Simulation summary

crystal; space group; case; theory; remark; result; expt.
NaK2P; Fm-3m; -; BEEF-vdW; -; formation enthalpy -0.11 eV per atom; -
Fr2MoCuI6; Fm-3m; at 1.5 GPa; DFT-PBEsol; not the ground state; mean atomic volume 34.2 Å³/atom; -
K2CaZnF6; Fm-3m; -; DFT-PBEsol; -; calculated energy band gap 5.27 eV; -
LaCu3; R-3m; -; DFT-r2SCAN; -; mean atomic volume 18.6 Å³/atom; -
L12 HfPt3; Pm-3m; -; DFT-PBEsol; -; "near-Fermi-level density of states (DOS, window half-width ≈ 0.2 eV) 0.065 states/eV per atom; orientationally averaged unscreened plasma frequency 2.258 eV; bulk resistivity × MFP, directional mean 82.47 10⁻¹⁶ Ω m²"; -
MoCo5RhGa; Pmmm; -; DFT-r2SCAN; doubtful: the cells may be in different spin or electronic states, so their differences needn't come from the stated change; energy relative to the composition-weighted average of MoRh6Ga and MoCo6Ga in their P4/mmm forms -32.51 meV atom⁻¹; -
CuSiO3; Pmma; +3% uniaxial strain along [010]; r2SCAN+D3(BJ); not the ground state; mean atomic volume 11.4 Å³/atom; unstrained CuSiO3 (R-3): volume 15.50 Å³/atom (diffraction)
Zr6Ti4AgPd; I4/mmm; -; DFT-PBEsol; -; mean atomic volume 19.2 Å³/atom; -
In3Al2P2As3; R3m; -; OFR2; -; formation enthalpy -0.40 eV per atom; -
Co2RhNi3Mg6; Immm; -1% biaxial strain in the (001) plane; DFT-PBEsol; -; mean atomic volume 13.4 Å³/atom; -
TaHf4VC3; P3m1; -; PET-OMat-S (machine-learned potential); -; min. optical phonon freq. at Γ (imag. as negative) 35.00 cm-1; -
MgHfPd; P4/nmm; -; DFT-HSE06; -; near-Fermi-level density of states (DOS, window half-width ≈ 0.2 eV) 0.473 states/eV per atom; -
Ba4PBr5; Immm; -; DFT (LDA); doubtful: it includes the strain energy of another functional's geometry; formation enthalpy -2.28 eV per atom; -
Mg2Zn3SSe4; R3m; -; DFT-HSE06; -; mean atomic volume 23.7 Å³/atom; -
Ga4AlN2As3; R3m; +1% biaxial strain in the (0001) plane; DFT-r2SCAN; -; min. optical phonon freq. at Γ (imag. as negative) 49.83 cm-1; -
Ta2Zr; C2/m; -; DFT-PBEsol; -; "near-Fermi-level density of states (DOS, window half-width ≈ 0.4 eV) 1.328 states/eV per atom; highest zone-center phonon frequency of the computed cell 171.9 cm-1"; -
HgSnSe; P3m1; -; DFT-r2SCAN; -; mean atomic volume 29.1 Å³/atom; -
ε-In2S3; -; -; DFT-r2SCAN; -; min. optical phonon freq. at Γ (imag. as negative) 65.09 cm-1; -
Nb; Fd-3m; -; DFT-PBEsol; -; intrinsic resistivity at 300 K 35.6 μΩ-cm; Nb (Im-3m): resistivity 14.5 μΩ cm (295 K, residual resistivity subtracted)
MgBe2ZnSe3S; Cm; -; DFT-r2SCAN; -; static dielectric constant 8.2; -
Rb5AgO2Te; P4/mmm; -; GAM; -; mean atomic volume 36.5 Å³/atom; -
Ta3Pd; Pm-3n; -; DFT-r2SCAN; -; "a 5.165 angstrom; volumetric mass density 15.65 g cm⁻³; mean nearest-neighbour (NN) spacing 2.659 angstrom"; -
BaMg2O3; Immm; at 4 GPa; DFT-r2SCAN; -; "a 3.558 angstrom; b lattice parameter 4.126 angstrom; lattice parameter c 10.43 angstrom; volumetric mass density 5.073 g cm⁻³; mean nearest-neighbour (NN) spacing 2.126 angstrom; shortest center-to-vertex distance in the Mg coordination polyhedron 1.995 angstrom"; -
TlBr2I; C2/m; -; r2SCAN+rVV10; -; directional harmonic mean hole mass ⟨1/mh*⟩⁻¹ 1.156 m_0; -
MgLaPd2Ga; I-4m2; -; DFT-PBEsol; -; "min. optical phonon freq. at Γ (imag. as negative) 82.69 cm-1; 300 K lattice-scattering resistivity in the basal plane 24.85 μΩ-cm; c-axis ρe-ph at 300 K 40.06 μΩ-cm; e-ph coupling constant 0.546; mean free path le of conduction electrons at 300 K 4.755 nm"; -
YNi2B2C; I4/mmm; -2.4% biaxial strain in the (100) plane; r2SCAN+rVV10; -; near-Fermi-level density of states (DOS, window half-width ≈ 0.2 eV) 0.427 states/eV per atom; -
Nb4Rh4Sn3Sb; P-43m; -; r2SCAN+rVV10; -; formation enthalpy -0.55 eV per atom; -
Ra3SrSe4; Cmmm; -; DFT (LDA); doubtful; directional harmonic mean hole mass ⟨1/mh*⟩⁻¹ 0.533 m_0; -
Ta2TiSi3C6; P3m1; -; optB86b-vdW; -; formation enthalpy -0.04 eV per atom; -
ZrS2; P21/m; -; GFN1-xTB (tight binding); doubtful: it relaxed to a cell whose proportions differ from the given one's by over 8%; calculated energy band gap 0.87 eV; ZrS2 (phase not stated): band gap 1.7 eV (bulk)
Sc2O; P4/nmm; -; DFT-PBEsol; -; mean atomic volume 14.8 Å³/atom; -
MgCdSn2Bi4; I-4; -; HISS; -; mean atomic volume 37.2 Å³/atom; -